Computed values

Calculations on Th2Se5 (space group Pbcn) with SCAN yield a unit-cell parameter a of 7.973 Å, a unit cell dimension b of 10.736 Å and a lattice constant c of 7.983 Å. Experiment gives it a = 7.922, b = 10.716, c = 7.938 Å (diffraction, on the paper's own axes). Calculations on alpha-selenium dioxide with B3LYP yield a unit-cell parameter a of 8.837 Å and a lattice constant c of 5.165 Å. As measured, SeO2 (P42/mbc) has a = 8.35, c = 5.08 Å (selenolite, 299 K, X-ray diffraction). With rev-vdW-DF2, we obtain for orthorhombic antimony selenide a unit-cell parameter a of 11.932 Å, a unit cell dimension b of 4.026 Å and a lattice constant c of 11.491 Å. In experiments on Sb2Se3 (Pnma), a = 11.77, b = 3.962, c = 11.62 Å (diffraction, on the paper's own axes). With revPBE+D3, we obtain for cubic YbAs (ytterbium arsenide) (space group Fm3̄m, cubic) a unit-cell parameter a of 5.684 Å. In the lab, it shows a = 5.698 Å (NaCl type). Calculations on tetragonal Au₂Ti (space group I4/mmm, tetragonal) with HSE yield a unit-cell parameter a of 3.439 Å and a lattice constant c of 8.684 Å. Experimentally, it has a = 3.419, c = 8.514 Å (C11b). Calculations on tetragonal ZrSiS (zirconium silicon sulfide) (space group P4/nmm, tetragonal) with GGA-PBEsol yield a unit-cell parameter a of 3.517 Å and a lattice constant c of 8.037 Å. In the lab, it shows a = 3.546, c = 8.055 Å (tetragonal layered). Calculations on 1T-zirconium disulfide (space group P3̄m1, trigonal) with PBE0 yield a unit-cell parameter a of 3.676 Å and a lattice constant c of 6.619 Å. Measurements on ZrS2 (P-3m1) find a = 3.662, c = 5.813 Å (octahedral coordination). Calculations on Tl4Nb2S11 (space group P-1) with vdW-DF3-opt2 yield a unit-cell parameter a of 7.720 Å, a unit cell dimension b of 8.814 Å, a lattice constant c of 13.256 Å, a unit-cell parameter α of 72.94 degrees, a ∠(a, c) of 88.58 degrees and a unit-cell parameter γ of 86.12 degrees. With r2SCAN+D3, we obtain for LuFe2O4 (space group R-3m) (remark: D3 may have made this false) a unit-cell parameter a of 3.412 Å and a lattice constant c of 24.901 Å. Experimentally, it has a = 3.433 Å ((1,1)-type). With DFT-LDA, we obtain for cubic germanium telluride a unit-cell parameter a of 5.863 Å. Measurements on GeTe (Fm-3m) find a = 6.01 Å (rocksalt). Calculations on AuCu3-type In₃Yb with B3LYP yield a unit-cell parameter a of 4.799 Å. Experimentally, it has a = 4.616 Å (ordered Cu3Au type). With r²SCAN, we obtain for double perovskite lanthanum magnesium titanate a unit-cell parameter a of 5.556 Å, a unit cell dimension b of 5.584 Å and a lattice constant c of 9.620 Å. In the lab, La2MgTiO6 (P21/c) shows a = 5.564 Å (powder XRD, on the paper's own axes). Calculations on kagome-staircase nickel orthovanadate with HSE06+D3 (remark: D3 may have made this false) yield a unit-cell parameter a of 5.880 Å, a unit cell dimension b of 11.310 Å and a lattice constant c of 8.167 Å. When it is measured, a = 5.906, b = 11.38, c = 8.24 Å (diffraction, on the paper's own axes). Calculations on orthorhombic AgTe (space group Pnma, orthorhombic) with vdW-DF2 (remark: it relaxed far from the starting structure) yield a unit-cell parameter a of 21.807 Å, a unit cell dimension b of 9.257 Å and a lattice constant c of 5.047 Å. When it is measured, a = 20.1, b = 8.882, c = 4.614 Å (diffraction, on the paper's own axes). With revPBE+D3, we obtain for AlB2-type scandium diboride a unit-cell parameter a of 3.102 Å and a lattice constant c of 3.469 Å. In experiments on ScB2 (P6/mmm), a = 3.148, c = 3.515 Å (298 K). Calculations on matlockite-type bismuth oxyiodide with r2SCANh yield a unit-cell parameter a of 3.993 Å and a lattice constant c of 9.604 Å. When it is measured, a = 3.984, c = 9.128 Å (tetragonal). Calculations on orthorhombic VNa₃B₆O₁₃ (space group P2₁2₁2₁, orthorhombic) with LAK yield a unit-cell parameter a of 7.631 Å, a unit cell dimension b of 10.193 Å and a lattice constant c of 12.412 Å. When VNa3B6O13 (P212121) is measured, a = 7.736, b = 10.188, c = 12.57 Å (273 K, diffraction, on the paper's own axes). Calculations on spinel tin nitride (space group Fd3̄m, cubic) with rev-vdW-DF2 yield a unit-cell parameter a of 9.098 Å. Measurements on it find a = 9.014 Å (powder X-ray diffraction). Calculations on hexagonal perovskite Nb₄Ba₅O₁₅ with BLYP yield a unit-cell parameter a of 5.916 Å and a lattice constant c of 12.083 Å. Experimentally, it has a = 5.79, c = 11.794 Å (powder XRD). With DFT-LDA, we obtain for CaB4O7 (space group P21/c) a unit-cell parameter a of 7.686 Å, a unit cell dimension b of 9.770 Å, a lattice constant c of 14.222 Å and a ∠(a, c) of 121.72 degrees. Calculations on Mn₂CaO₄ marokite with r2SCAN+D4 yield a unit-cell parameter a of 3.151 Å, a unit cell dimension b of 9.910 Å and a lattice constant c of 9.651 Å. When it is measured, a = 3.158, b = 9.992, c = 9.674 Å (orthorhombic postspinel, 300 K, Pbcm setting, powder XRD, on the paper's own axes). With RPBE, we obtain for powellite (calcium molybdate) a unit-cell parameter a of 5.363 Å and a lattice constant c of 11.853 Å. When it is measured, a = 5.24, c = 11.46 Å (H0_4). Calculations on cubic Ba (barium) (space group Im3̄m, cubic) with LAK yield a unit-cell parameter a of 5.158 Å. When it is measured, a = 5.02 Å (bcc). Calculations on cubic MnFe₂Si (space group Fm3̄m, cubic) with r2SCAN+rVV10 yield a unit-cell parameter a of 5.555 Å. As measured, MnFe2Si (Fm-3m) has a = 5.669 Å (X-ray diffraction). Calculations on cubic barium yttrium tantalate with GGA-PBE yield a unit-cell parameter a of 8.511 Å. Experimentally, it has a = 8.423 Å (powder, X-ray diffraction). Calculations on monoclinic Ti₃O₅(OH)₂ (hydrogen trititanate) (space group C2/m, monoclinic) with r2SCAN+D3 yield a unit-cell parameter a of 15.774 Å, a unit cell dimension b of 3.723 Å, a lattice constant c of 9.413 Å and a ∠(a, c) of 98.31 degrees. With HSEsol, we obtain for W5B21 (space group P63/m) a unit-cell parameter a of 8.921 Å and a lattice constant c of 6.291 Å. With r2SCAN0, we obtain for orthorhombic Cs₂CrO₄ (cesium chromate) (space group Pnma, orthorhombic) a unit-cell parameter a of 8.420 Å, a unit cell dimension b of 6.277 Å and a lattice constant c of 11.182 Å. Experimentally, it has a = 8.363, b = 6.226, c = 11.135 Å (diffraction, on the paper's own axes). With r²SCAN, we obtain for orthorhombic Hg₃Cs₂S₄ (space group Ibam, orthorhombic) a unit-cell parameter a of 6.342 Å, a unit cell dimension b of 11.797 Å and a lattice constant c of 14.575 Å. As measured, it has a = 6.278, b = 11.601, c = 14.431 Å (293 K, diffraction, on the paper's own axes). Calculations on monoclinic EuK₂SiSe₅ (space group P2₁/c, monoclinic) with r2SCAN+D4 yield a unit-cell parameter a of 11.646 Å, a unit cell dimension b of 9.817 Å, a lattice constant c of 8.859 Å and a ∠(a, c) of 91.29 degrees. With revTPSS, we obtain for tetragonal lanthanum oxychloride a unit-cell parameter a of 4.113 Å and a lattice constant c of 6.898 Å. In experiments on it, a = 4.11, c = 6.87 Å (PbFCl type). With PBE0, we obtain for kagome Sn₂Fe₃ (space group R3̄m, rhombohedral) a unit-cell parameter a of 5.388 Å and a lattice constant c of 20.608 Å. As measured, Sn2Fe3 (R-3m) has a = 5.344, c = 19.845 Å (rhombohedral).